r2SCAN+U predicts that monoclinic H2 O10 P3 V1 [P2_1/c] has an atomic volume of 12 Å3/atom. Experimentally, it has a volume of 11.56 Å³/atom (diffraction).
DFT (r2SCAN) predicts that orthorhombic Al1 Mg2 Sc1 [Pmmm] has a Sc 3d orbital occupancy per atom of 2.2, an occupied Sc 3d band centre relative to E_F of -1.19 eV, an Al 3p orbital occupancy per atom of 3.1 and an occupied Al 3p band centre relative to E_F of -2.08 eV.
r2SCAN+U+rVV10 gives monoclinic Cl6 Mn1 Pb1 [C2/c] a b-axis electron effective mass of 1.4 m0, an effective electron mass at 3° to the ab-plane normal of 1.9 m0 and an electron effective mass in a direction tilted 3 degrees from the a axis of 4.3 m0.
DFT (r2SCAN) gives MgZr2Ti [P4/mmm] an atomic volume of 22 Å3/atom.
r2SCAN+rVV10 gives monoclinic Bi2 Te6 Tl3 Tm1 [C2/m] a m_h at 2° to the (001) plane normal of 0.38 m0, a m* of holes at 2° from the a-axis of 0.80 m0 and a hole eff. mass (b direction) of 0.93 m0.
DFT (r2SCAN) gives tetragonal Fe1 Ni5 Pd2 [I4/mmm] a logarithmic volume derivative of the magnetic moment of 0.56 and a bulk modulus of elasticity of 203 GPa.
DFT (r2SCAN) gives cubic Cu13 Ge3 Mo1 S16 [P-43n] a DOS at the Fermi level of 0.30 per eV per atom.
DFT (r2SCAN) predicts that D024 TiPd3 [P6_3/mmc] has a Drude plasma energy ħΩ_p of 2.39 eV, a r.m.s. Fermi speed of 3.09 ×10⁵ m/s, a ρ_0λ product of 37.1 ×10⁻¹⁶ Ω m², a minimum plasma frequency of 2.27 eV, a ħω_p (max) of 2.59 eV and a resistivity–mean free path product along the best axis of 27.3 ×10⁻¹⁶ Ω m².
DFT (r2SCAN) predicts that tetragonal Ag5 La4 Sc1 [P4/mmm] has a theoretical bandgap of 0.0 eV.
r2SCAN+rVV10 gives tetragonal Ba1 Ga2 Se4 [I422] an E above hull of 8 meV atom⁻¹, an energy of cohesion of 3.99 eV atom⁻¹ and a D_calc of 4.93 g/cm³. In the lab, Ba1 Ga2 Se4 (SrAl2Se4 type, Cccm) shows a density of 4.78 g/cm³ (directly measured density).
DFT (r2SCAN) predicts that hexagonal Ca1 Mg2 O12 S3 [P6_3/m] has a density-of-states mass of conduction electrons of 0.69 m0, an effective density of states in the conduction band at 300 K of 1.4e+19 cm^-3, an energy separation between the two lowest conduction bands of 1.04 eV, an effective mass of holes of 18 m0, a hole DOS effective mass of 19 m0 and a hole effective density of states (Nv) at 300 K of 2e+21 cm^-3.
r2SCAN+rVV10 predicts that TlCuTe [P-6m2] has an average interband dielectric loss factor ε″ over the 800–2500 nm band of 0.36.
DFT (r2SCAN) gives orthorhombic Ir1 La2 Rh1 Sn4 [Amm2] a DOS at the Fermi level of 0.44 per eV per atom.
hybrid DFT (HSE06) predicts that RbCd4P3 [R-3m] has a theoretical bandgap of 0.6 eV.
DFT (r2SCAN) predicts that triclinic K2 O14 Te2 U3 [P-1] has an energy offset between the first and second valence bands of 0.29 eV.
r2SCAN+rVV10 gives monoclinic C8H10N4Se2 [C2/c] an elastic stiffness C44 of 12.2 GPa, an elastic stiffness C55 of 3.7 GPa, an elastic stiffness C66 of 6.2 GPa, an elastic stiffness C15 of 0.5 GPa, an elastic stiffness C25 of -0.4 GPa and an elastic stiffness C35 of -2.4 GPa.